Simulation summary

tetragonal CsMg2Cd2As3 (P4mm, No. 99) / PBEsol / hole mass (harmonic mean over directions): 0.332 m_e / shear modulus (Hill average): 18.10 GPa / Young's modulus (Hill average): 45.12 GPa / energy relative to the P-4m2 structure: 14.06 meV/atom / Poisson's ratio (Hill average): 0.246
trigonal HfMoSe4 (P-3m1, No. 164) / r2SCAN+rVV10 / formation energy: -0.94 eV per atom
Pb4Zn3Se7 (R3m) / PET-OMat-S (machine-learned potential) / lowest optical phonon at the zone centre (negative if imaginary): -41.54 cm⁻¹
cubic Pt7Cu (Fm-3m, No. 225), +1% biaxial strain parallel to (001) / r²SCAN / density of states within about 0.2 eV of the Fermi level: 1.198 states/eV per atom / energy relative to the unstrained cell: 2.431 meV/atom / mean in-plane stress, positive in tension: 2.623 GPa
rhombohedral Li2MnTeO6 (R3, No. 146), ↑↑↓ / PBEsol / largest spin moment on one atom: 2.634 μB / energy relative to the parallel start: -0.076 meV per Mn atom
La4Pb2O (I4/mmm) / MACE-MPA-0 (machine-learned potential) / lowest optical phonon at the zone centre (negative if imaginary): -61.22 cm⁻¹
monoclinic PbH4 (C2/c, No. 15) / rev-vdW-DF2 / mean distance from the Pb site to its 4 nearest neighbours: 1.776 Å
tetragonal ScPt6Cd (P4/mmm, No. 123) / PBEsol / density of states within about 0.2 eV of the Fermi level: 0.822 states/eV per atom / shear modulus (Hill average): 88.18 GPa / Young's modulus (Hill average): 234.0 GPa / elastic constant C11: 312.0 GPa / elastic constant C12: 182.9 GPa / elastic constant C13: 182.2 GPa
trigonal Ti6O (P-31m, No. 162), -3.6% biaxial strain parallel to (11-20) / PET-MAD-S 1.6 (machine-learned potential) / volume: 14.8 Å³ per atom [experiment: unstrained Ti6O (P-31m): volume = 15.43 Å³/atom (diffraction)]
PbCdSe2 (Pmmn), on the lattice of PbZnSe2 / rev-vdW-DF2 / mean distance to the nearest neighbour: 2.768 Å / mean distance from the Cd site to its 4 nearest neighbours: 2.722 Å
Rb3ClBr2 (P-3m1) / PBEsol / volume: 38.3 Å³ per atom
TiOF (P41212) / OFR2 / net magnetic moment: 0.33 μB per atom
HfPd (P4/nmm), +3% biaxial strain in the (110) plane, other dimensions held / PBEsol / computed band gap: 0.00 eV
tetragonal ScNbMnFe (P42/mmc, No. 131), +4.5% biaxial strain parallel to (001) / PBEsol / strain normal to the (001) plane: -2.728 %
hexagonal AlN (P63/mmc, No. 194) / GW (G0W0 from PBE) / computed smallest direct gap: 4.020 eV [experiment: AlN (F-43m): smallest direct gap = 5.93 eV (film, spectroscopic ellipsometry)]
orthorhombic VMnCoCu (Pmmm, No. 47) / r²SCAN (remark: doubtful) / lowest optical phonon at the zone centre (negative if imaginary): 183.6 cm⁻¹
orthorhombic CrCo2 (Cmcm, No. 63), +1% biaxial strain parallel to (001) / HSE06 / computed band gap: 0.00 eV
tetragonal NbIr2Al3 (P4/mmm, No. 123) / r²SCAN / volume: 14.5 Å³ per atom
tetragonal Ni6CoSi7 (P4/mmm, No. 123) / HSE06 / density of states within about 0.4 eV of the Fermi level: 0.224 states/eV per atom
monoclinic Sr2Cu2HfSe5 (C2/m, No. 12) / BEEF-vdW (remark: doubtful: the gap is so narrow that the bands may be crossed or inverted) / computed band gap: 0.14 eV
monoclinic Y5Mo2O12 (C2/m, No. 12), +3% strain applied along the [100] axis / HSE06 / computed band gap: 1.33 eV
orthorhombic Fe13Ni (Amm2, No. 38), +1.5% (100) biaxial strain, out-of-plane dimension fixed / PBEsol (remark: doubtful) / density of states within about 0.4 eV of the Fermi level: 1.207 states/eV per atom / spin polarisation near the Fermi level: 4.74 % / largest spin moment on one atom: 1.768 μB / energy relative to the unstrained cell: 9.115 meV/atom / mean in-plane stress, positive in tension: 9.144 GPa
rhombohedral In5Ga2PSb6 (R3m, No. 160), +2% (0001) biaxial strain, out-of-plane dimension fixed / MACE-MPA-0+D3(BJ) (machine-learned potential) / energy relative to the unstrained cell: 8.631 meV/atom / mean in-plane stress, positive in tension: 2.102 GPa
YScO4 (Cm), +1% biaxial strain in the (001) plane / HSE06 / mean electron effective mass: 1.38 electron masses
orthorhombic Sr2Co3O3S2 (Pbam, No. 55) / GAM (remark: not the ground state) / net magnetic moment: 0.81 μB per atom
tetragonal rutile SnO2, -2.25% (100) biaxial strain, out-of-plane dimension fixed / HSE06 / mean electron effective mass: 0.25 electron masses [experiment: unstrained SnO2 (rutile, P42/mnm): electron mass = 0.24 m_e]
Nb4O5 (P42/nmc), +1.2% biaxial strain in the (100) plane / r²SCAN / lattice constant c: 4.868 Å / density: 6.938 g/cm³ / mean distance to the nearest neighbour: 2.102 Å / shortest distance from O to its first shell of neighbours: 2.087 Å / longest distance from O to its first shell of neighbours: 2.215 Å / strain normal to the (100) plane: -1.088 % [experiment: unstrained Nb4O5 (P42/nmc): a = 6.651, c = 4.814 Å (diffraction)]
trigonal ordered GaTe0.5Se0.5 (P-3m1, No. 164), P-3m1 atomic arrangement with 17% mixed pairs / r2SCAN+D3(BJ) / formation energy: -0.52 eV per atom
YAu2Al (Fm-3m) / r²SCAN / density of states within about 0.2 eV of the Fermi level: 0.401 states/eV per atom / elastic constant C11: 134.5 GPa / elastic constant C12: 98.53 GPa / elastic constant C44: -16.75 GPa
Li2MgY3S6 (C2/m), +2.25% shear strain between [001] and [010] / HSEsol / density of states within about 0.4 eV of the Fermi level: 0.205 states/eV per atom
tetragonal Mn5CoZn4 (P4/mmm, No. 123) / HSE06 / density of states within about 0.2 eV of the Fermi level: 0.330 states/eV per atom / spin polarisation near the Fermi level: -28.32 % / largest spin moment on one atom: 4.302 μB
monoclinic K2Te5 (C2/m, No. 12) / PET-MAD-S 1.6 (machine-learned potential) / formation energy: -0.67 eV per atom